1. orthorhombic PtSi [Pnma]: SevenNet-0 (machine-learned potential) bulk modulus 149 GPa
2. tetragonal PbTiO3 [No. 99], +1.5% axial strain in the [110] direction: GW (G0W0 from LDA) calculated smallest direct gap 4.467 eV
3. MoSn3S8 [R-3m], -2.4% biaxial strain in the (11-20) plane: r²SCAN+rVV10 largest spin moment on one atom 1.570 μB
4. CuAu-ordered Ga2PAs [No. 115]: PET-OMat-S (machine-learned potential) lowest optical phonon at the zone centre (negative if imaginary) 83.61 cm⁻¹
5. Sr2AgCrO4 [No. 123]: PET-OMat-S (machine-learned potential) (remark: not the ground state) elastic constant C44 28.47 GPa
6. B2 NiAl [Pm-3m], +1.6% biaxial strain in the (110) plane: PET-MAD-S 1.6 (machine-learned potential) (remark: without LO-TO splitting) top optical phonon 305 cm-1
7. zinc-blende GaP: PBE static permittivity 12.9; vs measured: static permittivity 11.1 (cubic)
8. KCl [No. 225], using the RbCl cell parameters: PBE static permittivity 9.4; vs measured: unstrained KCl (NaCl structure, Fm-3m): static permittivity 4.8 (294 K, at 1 MHz)
9. HfZrTiN3 [P3m1], +1% biaxial strain in the (0001) plane: PBEsol strain normal to the (0001) plane -0.820 %
10. Cd2Zn3S3Se2 [No. 160], -3% axial strain in the [0001] direction: r2SCAN energy relative to the unstrained cell 6.310 meV/atom, uniaxial stress, positive in tension -2.746 GPa
11. galena (PbS) [Fm-3m], -1.5% biaxial strain in the (001) plane: PET-OMat-S (machine-learned potential) lowest optical phonon at the zone centre (negative if imaginary) 36.73 cm⁻¹
12. BaPbZr2O6 [No. 38]: BLYP (remark: doubtful) mean electron mass 0.69 m_e
13. SnWTe4 [P-6m2]: HSE06 calculated band gap 0.00 eV
14. cubic perovskite SrNbO3 [Pm-3m]: LDA density of states within about 0.2 eV of the Fermi level 0.239 states/eV per atom
15. La2AuCoSb4 [No. 115], biaxial ε∥ = +1.5%, (001) plane: WC net moment 0.21 μB/atom
16. Cd2SSe [No. 115]: HSE03 calculated smallest direct gap 1.605 eV
17. Ga3AlO6 [No. 146], -0.75% axial strain in the [0001] direction: PBEsol calculated band gap 3.32 eV; vs measured: Al0.5Ga1.5O3 (alloy, monoclinic beta, C2/m): band gap 5.15 eV (film, XPS energy loss onset)
18. hexagonal YAlO3 [P63/mmc]: r2SCAN (remark: doubtful: it includes the strain energy of another functional's geometry) energy relative to the Pm-3m structure -29.60 meV/atom
19. body-centered cubic Au: revPBE density of states at the Fermi level 0.290 states/eV per atom, mean Fermi velocity 14.05 10⁵ m/s, elastic constant C11 143.8 GPa, elastic constant C12 147.3 GPa, elastic constant C44 76.55 GPa
20. Ti2CrPt [Fm-3m]: PET-OMat-S (machine-learned potential) volume 14.7 Å³/atom
21. ZrTiN2 [No. 123], biaxial ε∥ = +1.5%, (100) plane: PBEsol lattice constant c 4.460 Å, density 6.359 g/cm³, mean distance to the nearest neighbour 2.212 Å, shortest distance from Zr to its first shell of neighbours 2.212 Å, longest distance from Zr to its first shell of neighbours 2.230 Å, strain normal to the (100) plane -0.953 %
22. GaAlAsSb [No. 160], biaxial ε∥ = +2%, (0001) plane: PBE+D3(BJ) (remark: without LO-TO splitting) top optical phonon 318 cm-1
23. hexagonal CdS: Stillinger-Weber (force field) volume 24.8 Å³/atom; vs measured: volume 25.12 Å³/atom (diffraction)
24. ZnNiCo4S8 [No. 216]: PET-OMat-S (machine-learned potential) energy of formation -0.48 eV/atom
25. In3GaN4 [Pm]: LDA volume 14.2 Å³/atom
26. Sb2SSeTe [R3m], +0.75% biaxial strain in the (0001) plane: rVV10 volume 29.0 Å³/atom
27. SiO2 [No. 140]: GLLB-SC calculated smallest direct gap 8.821 eV; vs measured: SiO2 (P42/mnm): optical gap 8.75 eV (single crystal, 290 K, optical absorption threshold)
28. Ga2PSb [No. 160]: PBEsol density of states within about 0.2 eV of the Fermi level 0.040 states/eV per atom
29. BaAu2 [No. 191]: PBE (remark: doubtful) density of states within about 0.2 eV of the Fermi level 0.310 states/eV per atom
30. RhCo [No. 221]: PBE density 10.27 g/cm³, mean distance to the nearest neighbour 2.571 Å, lattice constant a 2.969 Å, shortest distance from Rh to another atom 2.571 Å
31. AgCu2Al3 [No. 10], +1.5% shear, axes [100] and [010]: PBEsol (remark: doubtful) shear stress 0.471 GPa
32. Cs2AuBiBr6 [No. 123], external pressure of 1 GPa: r2SCAN (remark: doubtful) density of states within about 0.2 eV of the Fermi level 0.137 states/eV per atom